Simulation summary

We ran r2SCAN on ζ′-Au$_5$Sn (-0.75% strain applied along the [0001] axis) and found that its mean lateral strain ε$_{lat}$ is 0.301 %. Experimentally, BaN6 (P21/m) has a formation enthalpy of -22.26 kJ/mol (thermochemical measurement). We ran MACE-MPA-0+D3(BJ) (machine-learned potential) on barium azide [Fddd] and found that its enthalpy of formation is -0.3 eV/atom. We ran LDA on CdZn$_2$Se$_3$ [Imm2] (under 4 GPa pressure) and found that its mean atomic volume is 22 Å³/atom. When lutetium niobate [F$\bar{4}$3m] is calculated with PBEsol (remark: doubtful), the directionally averaged hole effective mass (harmonic mean) is 1.901 m_e. We ran CHGNet 0.3.0 (machine-learned potential) on Na$_2$GeN$_2$ [I4/mmm] (-0.75% biaxial strain parallel to (100)) and found that its elastic strain energy is 0.511 meV per atom and its average in-plane stress (tensile positive) is -0.752 GPa. When MgCd$_3$S$_2$Se$_2$ [R$\bar{3}$m] is calculated with PET-OMAD-S (machine-learned potential), the mean atomic volume is 20 Å³/atom. We ran r2SCAN+D3(BJ)-ATM on Sr$_5$MgO$_6$ [C2/m] (+3% biaxial (100) strain at constant perpendicular cell length) (remark: without LO-TO splitting) and found that its highest-frequency Γ mode without LO–TO splitting is 439 cm^-1. Experimentally, unstrained Cu3AsS4 (Pmn21) has a volume of 18.37 Å³/atom (diffraction). We ran PET-MAD-S 1.6 (machine-learned potential) on Cu$_3$AsS$_4$ [P$\bar{4}$3m] (+3% biaxial strain parallel to (111)) and found that its mean atomic volume is 19 Å³/atom.